Compound & Symmetry & System & Method & Remark & Result & experiment \\
\hline
Ca₂Au₂Pb & No. 127 & under uniaxial strain of -1% in the [110] direction & DFT (r2SCAN) & doubtful & energy relative to the unstrained cell 0.438 meV/atom & - \\
δ-GaSe & No. 186 & +1% [11-20] uniaxial strain, lateral dimensions fixed & DFT (r2SCAN) & - & mean electron effective mass 0.14 electron masses & unstrained GaSe (phase not stated): electron mass 1.6 m_e (along c) \\
Ca₃SSe₂ & No. 187 & P-6m2 site ordering, fraction of unlike pairs = 25% & PET-MAD-S 1.6+D3(BJ) (machine-learned potential) & - & volume 25 Å³ per atom & - \\
AsTaF₈ & No. 65 & - & PBE+D3(BJ) & - & formation energy -2.5 eV per atom & - \\
SnSi₄CGe₄ & No. 160 & - & PET-OMat-S (machine-learned potential) & - & formation energy 0.3 eV per atom & - \\
cubic Na₂WO₄ & - & pressure: 5 GPa & DFT-PBE & - & volume 13 Å³ per atom & Na2WO4 (Fd-3m) at ambient pressure: volume 13.59 Å³/atom (298 K, diffraction) \\
MnAgP & No. 189 & - & MACE-MPA-0 (machine-learned potential) & not the ground state & formation energy 0.1 eV per atom & - \\
MnFe₇ & No. 65 & +1% (010) biaxial strain & DFT-PBEsol & - & density of states within about 0.2 eV of the Fermi level 1.018 states/eV per atom; spin polarisation near the Fermi level 44.72 %; largest spin moment on one atom 2.160 μB; energy relative to the unstrained cell 2.608 meV/atom; mean in-plane stress, positive in tension 3.845 GPa & - \\
CuFeMo₂O₈ & No. 15 & - & PBE+U & - & volume 11 Å³ per atom & - \\
CoZnSi2As2 & R3m & - & DFT-PBE & - & volume 17 Å³ per atom & - \\
Cr3Si-type Nb₃Rh & - & under uniaxial strain of -1.5% in the [110] direction & PET-OMAD-S (machine-learned potential) & - & volume 17 Å³ per atom & unstrained Nb3Rh (Pm-3n): volume 16.73 Å³/atom (diffraction) \\
PtPdNi₂Ge₄ & No. 6 & under uniaxial strain of -1.5% in the [010] direction & DFT-PBEsol & - & lattice constant a 5.509 Å; lattice constant b 3.501 Å; lattice constant c 6.038 Å; density 10.12 g/cm³; mean distance to the nearest neighbour 2.387 Å; shortest distance from Pt to its first shell of neighbours 2.490 Å & - \\
MgBr₂ & No. 63 & using the MgCl₂ cell parameters & HSE06@PBE & - & calculated smallest direct gap 4.623 eV & unstrained MgBr2 (P-3m1): band gap 8.2 eV \\
ordered In₀.₅Ga₀.₅AlO₃ & No. 8 & - & DFT-PBE & - & mean electron effective mass 0.29 electron masses & - \\
cinnabar-type HgTe & - & pressure: 2 GPa & DFT-PBEsol & - & change in volume -5.571 % & - \\
InN & F-43m & +2% uniaxial strain along [111], other dimensions held & DFT (LDA) & without LO-TO splitting & highest zone-center phonon frequency 455 cm⁻¹ & InN (F-43m): highest zone-centre phonon 457 cm⁻¹ (film, Raman scattering) \\